At the r2SCAN+rVV10 level, Bi₂(SeO₃)₂(SeO₄) (C2/c) shows a theoretical energy gap of 4.02 eV.
In experiments on LiI (rock salt, Fm-3m), the band gap is 6.1 eV (mostly low-temperature values). At the DD-r2SCANH with spin-orbit coupling level, LiI (P6₃/mmc) shows a theoretical energy gap of 6.22 eV.
According to DD-r2SCANH with spin-orbit coupling, Mg₃TeO₆ (R-3) has a theoretical energy gap of 6.96 eV.
Measurements on CuIn3Se5 (phase not stated) find a band gap of 1.23 eV. According to an optimally tuned hybrid with spin-orbit coupling, CuIn₃Se₅ (P1) has a theoretical energy gap of 1.36 eV.
When ZnS0.5Te0.5 (alloy) is measured, the band gap is 2.36 eV. At the HSE06+D3 level, Zn2TeS (R3m) shows a theoretical energy gap of 1.31 eV.
At the an optimally tuned hybrid with spin-orbit coupling level, K₃Ag₉Sb₄S₁₂ (I-4) shows a theoretical energy gap of 2.91 eV.
At the r2SCAN level, HfMn₆Ge₆ (P6/mmm) shows a theoretical energy gap of 0.00 eV.
According to HSE06, TlAsO₂ (Pbcm) has a theoretical energy gap of 3.22 eV.
When Gd2ZnTiO6 (P21/c) is measured, the band gap is 3.8 eV (powder, diffuse reflectance). At the r2SCAN level, Gd₂ZnTiO₆ (P2₁/c) shows a theoretical energy gap of 3.48 eV.
As measured, Sr3SbN (Pm-3m) has a band gap of 1.15 eV (powder, diffuse reflectance). At the HSE06 level, Sr₃SbN (P6₃/mmc) shows a theoretical energy gap of 1.52 eV.
Experimentally, Cd0.2Zn0.8Se (alloy, zincblende, F-43m) has a band gap of 2.37 eV (film, 300 K, spectroscopic ellipsometry). According to HSE06, ordered Cd₀.₂Zn₀.₈Se (I-4) has a theoretical energy gap of 2.18 eV.
According to HSE06, K₂PdP₂ (Cmcm) has a theoretical energy gap of 1.78 eV.